DFT results

According to GGA-PBE, the (110) surface of ZrPtSn in F-43m (9.1 Å film) has a workfunction of 4.02 eV.
According to GGA-PBEsol, a neutral O vacancy (site 3 of 3) in Ta2O5 in C2/m (28-atom simulation cell, O-rich chemical potentials) (remark: doubtful: it includes the strain energy of another functional's geometry) has a formation energy E_f of 5.90 eV.
According to RPBE, the (0001) 4H-Ge surface in P63/mmc (H-capped slab of thickness 13.4 Å) (remark: doubtful: it includes the strain energy of another functional's geometry) has an E_surf with the bulk solid and H2 molecules as reference states of 0.230 J m⁻².
At the r²SCAN level, a sheet of W2MoTeS3Se2 shows an enthalpy of formation of -0.69 eV/atom.
At the PET-OMat-S (machine-learned potential) level, CoIrNi2Si4 in P21/m shows an arithmetic mean of the Voigt and Reuss shear moduli of 72.62 GPa, an aggregate Young's modulus Y (VRH) of 191.5 GPa, a maximum zone-centre vibrational frequency of the computational cell of 426.4 cm⁻¹, a Poisson's ratio (Voigt–Reuss–Hill average) of 0.319, a longitudinal wave speed cL in a polycrystal of 5.908 km s⁻¹ and a shear sound speed (polycrystalline) of 3.048 km s⁻¹.
According to HSE06@PBE, neutral La on the Bi site in LaBiAl2O6 in I-42m (40-atom supercell) has a computed widest band gap in the vicinity of the Fermi level of 4.619 eV and a computed highest occupied to lowest unoccupied eigenvalue gap of 4.619 eV.
At the r²SCAN level, a neutral Si vacancy (site 3 of 5) in GeSi5N8 in Pm (28-atom supercell) shows a computed widest band gap in the vicinity of the Fermi level of 2.620 eV and a computed highest occupied to lowest unoccupied eigenvalue gap of 0.039 eV.
According to PET-OMat-S (machine-learned potential), a neutral S-on-Hf antisite in HfSnS4 in P-3m1 (24-atom cell, from the pure elements) (remark: doubtful: it includes the strain energy of another functional's geometry) has a formation energy E_f of 6.42 eV.
At the GGA-PBEsol level, the (010) HfTi2NbN4 surface in C2/m (4.6 Å thick film) shows a workfunction of 3.50 eV.
According to revPBE+D3, Be2CdZnTe4 in Cm has a hole effective mass (harmonic mean over directions) of 0.303 m0.
According to GGA-PBE, the (001) surface of rutile SnO2 in P42/mnm (8.0 Å film) (remark: doubtful: it includes the strain energy of another functional's geometry) has an E_surf of 1.84 J m⁻².
Measurements on bulk Si3N4 (cubic spinel, Fd-3m) find a band gap of 4.8 eV (powder, soft X-ray absorption and emission spectroscopy). According to HSE, the (0001) β-Si3N4 surface in P63/m (7.3 Å thick film) has a computed minimum direct band gap of 3.261 eV.
According to HSE06@PBE, the (110) Sr2HfSiO6 surface in Fm-3m (8.2 Å thick film) has a conduction band minimum below the vacuum level of 3.58 eV.
According to r²SCAN+D3(BJ), Li3As in P6/mmm has a computed minimum direct band gap of 1.557 eV.
According to PET-MAD-S 1.6 (machine-learned potential), the (11-20) PbCdSnTe3 surface in P3m1 (4.4 Å thick film) has an E_surf of 0.14 J m⁻².
According to PET-MAD-S 1.6 (machine-learned potential), WMoSi4 in C2/m (remark: without LO-TO splitting) has a highest optical phonon frequency at Γ of 442 cm⁻¹.
According to HSE, the (11-20) CdHg2Se3 surface in P3m1 (8.7 Å thick film) has a computed bandgap energy of 1.55 eV.
At the GGA-PBEsol level, Al2Ga4P3As3 in P1 (remark: doubtful) shows an electron effective mass of 0.35 m0.
At the PBEsol+D3 level, a two-dimensional (2D) nanosheet of brucite (MgH2O2) (2 ML) shows a computed bandgap energy of 4.12 eV.
According to MACE-MPA-0 (machine-learned potential), the (11-20) surface of TiS in P-6m2 (11.2 Å film) has an E_surf of 1.36 J m⁻².
At the MACE-MPA-0 (machine-learned potential) level, SnSi2O6 in C2 shows a cell volume per atom of 14.9 Å3/atom.
According to r²SCAN, Ti2Nb2CN3 in I4/mmm (remark: doubtful: it includes the strain energy of another functional's geometry) has an E_mix (ref. TiNbN2 and TiNbC2, both P4/mmm) of -18.09 meV/atom.
At the HSE level, BAl4As3Sb2 in Cm (remark: doubtful: the step to a band edge, which was taken from another method's bands, may not hold here) shows a computed bandgap energy of 0.00 eV.
At the DFT-LDA level, the (001) ZrS surface in P4/nmm (5.4 Å thick film) shows an E_surf of 0.53 J m⁻².